Computed values

Calculations on ordered Sn0.25Si0.75 (space group #156) (lattice parameters set to GeSi3 values) with BLYP yield a density of states at the Fermi level of 0.041 states/eV per atom.
Calculations on HfNZr (space group #65) (-1.6% (100) biaxial strain) with r2SCAN+rVV10 yield a density of states at the Fermi level of 0.404 states/eV per atom.
Calculations on AuS2Sb (space group #12) (pressurized to 1 GPa) with DFT-LDA yield a density of states at the Fermi level of 0.235 states/eV per atom and a mean Fermi velocity of 8.344 10⁵ m/s.
Calculations on FeS2Se2Ti2 (space group #12) with r2SCAN+rVV10 yield a density of states at the Fermi level of 0.521 states/eV per atom.
Calculations on AuC2GaMn6 (space group #123) (+0.5% (100) biaxial strain) with optB88-vdW yield a density of states at the Fermi level of 0.697 states/eV per atom, a spin polarisation near the Fermi level of -44.32 % and a largest spin moment on one atom of 2.977 μB.
Calculations on O6PbRuSrZr (space group #82) with DFT (PBEsol) yield a density of states at the Fermi level of 0.286 states/eV per atom, a spin polarisation near the Fermi level of -99.92 % and a largest spin moment on one atom of 1.371 μB.
Calculations on rhodium aluminide (RhAl) (space group #187) (lattice parameters set to RhCo values) with DFT (PBEsol) yield a density of states at the Fermi level of 0.570 states/eV per atom and a mean Fermi velocity of 6.236 10⁵ m/s.
With DFT (PBE), we obtain for Pt3Cd4 (space group C2/m) (-0.5% biaxial strain in the (001) plane) a density of states at the Fermi level of 0.416 states/eV per atom, an energy relative to the unstrained cell of 0.238 meV/atom and a mean in-plane stress, positive in tension of -0.383 GPa.
Calculations on CuO2Sn (space group #99) with optB88-vdW yield a density of states at the Fermi level of 0.512 states/eV per atom, a mean Fermi velocity of 2.947 10⁵ m/s, a shear modulus (Hill average) of 17.09 GPa, a Young's modulus (Hill average) of 44.37 GPa, an elastic constant C11 of 137.7 GPa and an elastic constant C12 of 82.55 GPa.
With DFT (PBEsol), we obtain for BIn2OZr4 (space group #164) a density of states at the Fermi level of 0.436 states/eV per atom.
With DFT (PBEsol), we obtain for AgCuTi2 (space group #99) (+0.75% (001) biaxial strain) a density of states at the Fermi level of 0.622 states/eV per atom and a mean Fermi velocity of 3.667 10⁵ m/s.
With WC, we obtain for C3NTa4 (space group #42) a density of states at the Fermi level of 0.618 states/eV per atom.
With DFT (PBEsol), we obtain for O6Pb2RuTi (space group #87) a density of states at the Fermi level of 0.264 states/eV per atom, a spin polarisation near the Fermi level of -95.56 % and a largest spin moment on one atom of 1.359 μB.
With DFT (PBE), we obtain for Sc3AlN (space group Pm-3m) a density of states at the Fermi level of 0.499 states/eV per atom.
With r2SCAN+D3(BJ), we obtain for titanium digermanide (TiGe2) (space group #71) (lattice parameters set to TiSi2 values) a density of states at the Fermi level of 0.407 states/eV per atom and a mean Fermi velocity of 7.120 10⁵ m/s.
With r2SCAN meta-GGA, we obtain for CoNiPt2Si4 (space group #6) a density of states at the Fermi level of 0.274 states/eV per atom.
Calculations on Cd4O4PY (space group #123) (+1.6% (001) biaxial strain) with rev-vdW-DF2 (remark: doubtful: the k-mesh, or the interpolation on it, may be too coarse) yield a density of states at the Fermi level of 0.011 states/eV per atom.
Calculations on AlTiW (space group #187) with DFT (PBEsol) yield a density of states at the Fermi level of 0.454 states/eV per atom and a mean Fermi velocity of 5.028 10⁵ m/s.
With DFT (PBEsol), we obtain for cubic perovskite calcium ruthenium trioxide a density of states at the Fermi level of 0.528 states/eV per atom, a spin polarisation near the Fermi level of 6.76 % and a largest spin moment on one atom of 0.810 μB.
With PW91, we obtain for CSi7 (space group #156) (+1.6% [11-20] uniaxial strain, lateral dimensions fixed) a density of states at the Fermi level of 0.075 states/eV per atom.
With DFT (PBEsol), we obtain for C15 HfZn2 (space group Fd-3m) a density of states at the Fermi level of 1.424 states/eV per atom, a shear modulus (Hill average) of 72.27 GPa, a Young's modulus (Hill average) of 183.0 GPa, an elastic constant C11 of 223.2 GPa, an elastic constant C12 of 83.76 GPa and an elastic constant C44 of 74.00 GPa.
With DFT (PBEsol), we obtain for molybdenum (Mo) a density of states at the Fermi level of 0.590 states/eV per atom and a mean Fermi velocity of 8.104 10⁵ m/s.
Calculations on CGe3Si4 (space group #215) with RPBE yield a density of states at the Fermi level of 0.055 states/eV per atom.
With DFT (PBE), we obtain for NbSi2V (space group #65) a density of states at the Fermi level of 0.657 states/eV per atom and a mean Fermi velocity of 4.914 10⁵ m/s.
With DFT (PBE), we obtain for Al4Mg3 (space group #12) a density of states at the Fermi level of 0.365 states/eV per atom.
Calculations on HgMoTa2 (space group #225) with DFT (PBEsol) yield a density of states at the Fermi level of 0.323 states/eV per atom and a mean Fermi velocity of 2.813 10⁵ m/s.
With DFT-LDA, we obtain for BaPb (space group Cmcm) a density of states at the Fermi level of 0.400 states/eV per atom and a mean Fermi velocity of 3.877 10⁵ m/s.
Calculations on a 2D sheet of GeInSbTe4 with r2SCAN meta-GGA yield a density of states at the Fermi level of 0.279 states/eV per atom.
Calculations on V2CO (space group R-3m) (+1% biaxial strain in the (0001) plane) with DFT (PBEsol) yield a density of states at the Fermi level of 0.536 states/eV per atom, a mean Fermi velocity of 4.034 10⁵ m/s, an energy relative to the unstrained cell of 2.695 meV/atom and a mean in-plane stress, positive in tension of 4.954 GPa.
With DFT (PBEsol), we obtain for CaNbO6Sc2 (space group #155) a density of states at the Fermi level of 0.487 states/eV per atom.
With optB86b-vdW, we obtain for ReS2Te2W (space group #156) a density of states at the Fermi level of 0.563 states/eV per atom.
With DFT (PBEsol), we obtain for rock-salt zirconium nitride (space group #225) a density of states at the Fermi level of 0.336 states/eV per atom, a mean Fermi velocity of 10.20 10⁵ m/s, a shear modulus (Hill average) of 163.6 GPa, a Young's modulus (Hill average) of 408.3 GPa, an elastic constant C11 of 588.4 GPa and an elastic constant C12 of 110.8 GPa. In experiments on it, the shear modulus is 153 GPa (rock salt, average shear modulus), the Young's modulus is 510 GPa (fcc), the C11 is 471 GPa (rock salt) and the C12 is 88 GPa (295 K, neutron scattering).